According to PBEsol, HfAuCuIn [F-43m] has a density of states within about 0.2 eV of the Fermi level of 0.338 states/eV per atom, a shear modulus (Hill average) of 36.48 GPa, a Young's modulus (Hill average) of 100.9 GPa, an elastic constant C11 of 163.5 GPa, an elastic constant C12 of 134.6 GPa and an elastic constant C44 of 66.53 GPa.
At the r2SCAN level, LaLu5Ru4Ni2 [I4/mmm] shows a volume of 18.6 Å³/atom.
At the TM level, plutonium monoantimonide [P63/mmc] shows a volume of 30.2 Å³/atom. As measured, PuSb (Fm-3m) has a volume of 30.15 Å³/atom (diffraction).
At the AM05 level, GeHf5N8 [F-43m] shows a theoretical band gap of 0.75 eV.
At the MACE-MPA-0 (machine-learned potential) level, ZrV2SiC4 [P3m1] shows a lowest optical phonon at the zone centre (negative if imaginary) of 81.05 cm⁻¹.
At the HSE06+D3 level, InGaAlTe3 [Cm] (under biaxial strain of +1.6% in the (001) plane) shows a volume of 33.8 Å³/atom.
At the CHGNet 0.3.0 (machine-learned potential) level, Pb2HfNbO6 [P4/mmm] (P4/mmm order with 33% unlike pairs) shows a volume of 14.1 Å³/atom.
At the PET-OMAD-S+D3(BJ) (machine-learned potential) level, Hf4Se5S3 [Pm] (Pm order with 54% unlike pairs) shows a volume of 22.0 Å³/atom.
At the r²SCAN+rVV10 level, ZrCrNi4Te6 [Pm] (remark: doubtful) shows a mean distance from the Cr site to its 10 nearest neighbours of 2.784 Å.
At the LDA level, Sc2Pd6B [Fm-3m] (remark: doubtful: it includes the strain energy of another functional's geometry) shows a formation energy of -0.81 eV/atom.
According to r2SCAN, Sr2Cu2ZrSe5 [C2/m] (+3% [010] uniaxial strain) has a longest distance from Cu to its first shell of neighbours of 2.456 Å and a mean transverse strain of -0.764 %.
At the GW (G₀W₀@HSE06) level, NaCaLaBr6 [P3] shows a theoretical band gap of 6.50 eV.
According to BEEF-vdW, ordered In0.5Ga0.5As0.5Sb0.5 [P4/mmm] has a density of states within about 0.2 eV of the Fermi level of 0.624 states/eV per atom and a mean Fermi velocity of 7.589 10⁵ m/s.
At the PBEsol level, LaDyNi4Ga2 [P-6m2] shows a magnetic moment of 0.60 μB/atom.
At the PBEsol level, AgBiSb2Te4 [Cmmm] shows a volume of 29.1 Å³/atom.
According to PBEsol, Rb3K2LiAs2 [R-3m] (remark: doubtful) has a hole mass (harmonic mean over directions) of 1.519 m_e.
According to PET-OMAD-S (machine-learned potential), ordered CdSnS1.5Se0.5 [R-3m] has a formation energy of -0.49 eV/atom.
At the vdW-DF-cx level, ordered Cd0.6Zn0.4Se0.6Te0.4 [Cm] shows an electron effective mass of 0.07 m_e.
According to rev-vdW-DF2, InB4P3Sb2 [R3m] has a theoretical band gap of 0.00 eV.
At the AM05 level, CsCl-type TiRu (+1.5% [111] uniaxial strain) shows a volume of 14.2 Å³/atom. Experimentally, unstrained TiRu (Pm-3m) has a volume of 14.47 Å³/atom (diffraction).
According to r²SCAN-L, In9SnBi2 [P4/mmm] (+1% biaxial strain in the (001) plane, other dimensions held) has a density of states within about 0.4 eV of the Fermi level of 0.515 states/eV per atom.
At the TPSS level, OsNiF6 [R-3] shows a density of states within about 0.2 eV of the Fermi level of 0.573 states/eV per atom, a spin polarisation near the Fermi level of -100 % and a largest spin moment on one atom of 1.678 μB.
At the r2SCAN level, 9R-barium ruthenate [R-3m] (under biaxial strain of -2% in the (0001) plane) shows a lattice constant a of 5.639 Å, a lattice constant c of 21.83 Å, a density of 7.120 g/cm³, a mean distance to the nearest neighbour of 2.151 Å, a shortest distance from Ru to its first shell of neighbours of 1.964 Å and a longest distance from Ru to its first shell of neighbours of 2.004 Å. Measurements on unstrained BaRuO3 (9R, R-3m) find a = 5.747, c = 21.602 Å.
According to PET-OMat-S (machine-learned potential), Mo4CrMn3 [P4/mmm] has a bulk modulus of 205 GPa.
According to r2SCAN, PbSnS3 [Cmcm] has a formation energy of -0.57 eV/atom.
According to SevenNet-0 (machine-learned potential), TaNbS4 [Cm] (remark: doubtful: it includes the strain energy of another functional's geometry) has a formation energy of -1.03 eV/atom.
At the PET-OMat-S (machine-learned potential) level, IrRhGe4 [P4/mmm] (remark: without LO-TO splitting) shows a highest zone-center phonon of 203 cm-1.
At the PBEsol level, Ag2SiSeTe2 [Cmc21] (under biaxial strain of -0.8% in the (100) plane) shows a volume of 27.2 Å³/atom.
According to r2SCAN, Hf2Co3Ni4 [C2/m] has a magnetic moment of 0.46 μB/atom.
At the PET-OMat-S (machine-learned potential) level, Pt3C [P6322] shows a shear modulus (Hill average) of 37.57 GPa, a Young's modulus (Hill average) of 107.0 GPa, an elastic constant C11 of 270.6 GPa, an elastic constant C12 of 215.1 GPa, an elastic constant C13 of 215.8 GPa and an elastic constant C33 of 267.0 GPa.
According to r2SCAN, NbTe4 [P4/mcc] has a formation energy of -0.36 eV/atom.
According to mTASK, Cs2InH5 [P4/mmm] (remark: doubtful: the differences between the cells may be largely numerical noise or rounding) has a theoretical smallest direct gap of 4.994 eV.